{"compound": "rutile MnF2", "space_group": "P42/mnm", "method": "LDA", "electronic contribution to the dielectric constant": 3.46, "experiment": "electronic permittivity = 2.25 (rutile, single crystal, along c, infrared reflectivity)"}
{"compound": "triclinic niobium pentabromide", "space_group": "P-1", "method": "MS2", "ΔHf [eV/atom]": -0.88, "experiment": "NbBr5 (monoclinic): formation enthalpy = -556 kJ/mol (298 K)"}
{"compound": "orthorhombic samarium chromite", "method": "rVV10", "length of lattice vector a [Å]": 5.603, "lattice constant b [Å]": 7.714, "lattice constant c [Å]": 5.395, "experiment": "a = 3.86 Å (perovskite, pseudocubic cell, on the paper's own axes)"}
{"compound": "spinel cadmium chromium selenide", "method": "PBE+D3", "remark": "D3 may have made this false", "spin magnetic moment of Cr [μB]": 2.81}
{"compound": "marcasite-type osmium diantimonide", "system": "at the r2SCAN geometry", "method": "B3LYP", "calculated direct gap Eg^dir [eV]": 1.82}
{"compound": "monoclinic O₁₂Rb₂Se₄Zn₃", "space_group": "P2₁/c", "method": "r2SCAN+D3", "ΔHf [eV/atom]": -1.34}
{"compound": "monoclinic Cl₅Pb₂Rb", "space_group": "P2₁/c", "method": "HSEsol", "ΔHf [eV/atom]": -1.48}
{"compound": "CdCl2-type NiI2", "space_group": "R-3m", "method": "r2SCANh", "average volume per atom [Å³/atom]": 31.5}
{"compound": "monoclinic gallium trichloride", "space_group": "C2/m", "method": "HSE06", "calculated direct gap Eg^dir [eV]": 5.83}
{"compound": "orthorhombic B₂CsNbO₆", "space_group": "Pmn2₁", "method": "vdW-DF3-opt2", "ΔHf [eV/atom]": -2.67}
{"compound": "triclinic Ag₂KS₃Sb", "space_group": "P-1", "method": "r2SCAN+D3", "average volume per atom [Å³/atom]": 24.2, "experiment": "volume = 24.70 Å³/atom (293 K, diffraction)"}
{"compound": "trigonal lead germanate", "space_group": "P3", "method": "r2SCANh", "bulk modulus K [GPa]": 37, "experiment": "bulk modulus = 39.44 GPa (trigonal, single crystal, 298 K, Hill average of single-crystal constants, adiabatic, resonance)"}
{"compound": "Pb7Bi4Se13", "space_group": "C2/m", "method": "PBE0", "average volume per atom [Å³/atom]": 29.8, "experiment": "volume = 28.43 Å³/atom (100 K, diffraction)"}
{"compound": "perovskite yttrium orthoferrite", "method": "HSEsol", "NAC-corrected ω_max at Γ [1/cm]": 682}
{"compound": "hexagonal Ce₇Ni₃", "space_group": "P6₃mc", "method": "vdW-DF3-opt2", "magnetization M [μ_B/atom]": 0.00}
{"compound": "B2 nitinol", "method": "BLYP", "G_iso [GPa]": 21.8, "tensile modulus (isotropic) [GPa]": 62.3, "orientation-averaged Poisson's ratio": 0.429, "elastic stiffness constant C11 [GPa]": 159, "elastic stiffness constant C12 [GPa]": 139, "elastic stiffness constant C13 [GPa]": 139, "experiment": "Young's modulus = 83 GPa (austenite, approximate), Poisson's ratio = 0.33 (austenite, typical value for wire), C11 = 180 GPa (B2), C12 = 150 GPa (B2); TiNi (phase not stated): shear modulus = 27 GPa (parent (austenite) phase)"}
{"compound": "cubic sodium iodide", "space_group": "Fm-3m", "method": "vdW-DF2", "G_iso [GPa]": 9.18, "tensile modulus (isotropic) [GPa]": 23.2, "orientation-averaged Poisson's ratio": 0.265, "elastic stiffness constant C11 [GPa]": 31.7, "elastic stiffness constant C12 [GPa]": 8.8, "elastic stiffness constant C13 [GPa]": 8.8, "experiment": "shear modulus = 8.56 GPa (rock salt, single crystal, 298 K, Hill average of single-crystal constants, ultrasonic pulse), Young's modulus = 22 GPa, Poisson's ratio = 0.27 (cubic, 293 K, polycrystal average from single-crystal data), C11 = 30.35 GPa (single crystal), C12 = 8.8 GPa (295 K)"}
{"compound": "T′-neodymium cuprate", "space_group": "I4/mmm", "system": "after r2SCAN+U structural relaxation", "method": "PBE0", "remark": "4f levels left out", "calculated direct gap Eg^dir [eV]": 3.51}
{"compound": "orthorhombic EuGa₂Se₄", "space_group": "Fddd", "method": "RPBE", "average volume per atom [Å³/atom]": 28.7, "experiment": "volume = 26.18 Å³/atom (diffraction)"}
{"compound": "orthorhombic iron oxychloride", "space_group": "Pmmn", "method": "PBE+D3", "remark": "D3 may have made this false", "bulk modulus K [GPa]": 35, "experiment": "bulk modulus = 45 GPa (FeOCl type, 6 K, XRD equation of state)"}
{"compound": "A15 V3Ir", "space_group": "Pm-3n", "system": "on the r2SCAN structure", "method": "RPA", "ΔHf [eV/atom]": -0.52}
{"compound": "cristobalite-like boron phosphate", "system": "at the r2SCAN geometry", "method": "G0W0@r2SCAN", "calculated band gap [eV]": 11.24}
{"compound": "monoclinic potassium lead chloride", "space_group": "P2₁/c", "method": "HSE06", "remark": "it relaxed far from the starting structure", "bulk modulus K [GPa]": 17}
{"compound": "Bi2MnTe4", "space_group": "R-3m", "method": "MS2", "elastic stiffness constant C33 [GPa]": 20.2, "elastic stiffness constant C44 [GPa]": 17.1, "elastic stiffness constant C66 [GPa]": 23.0}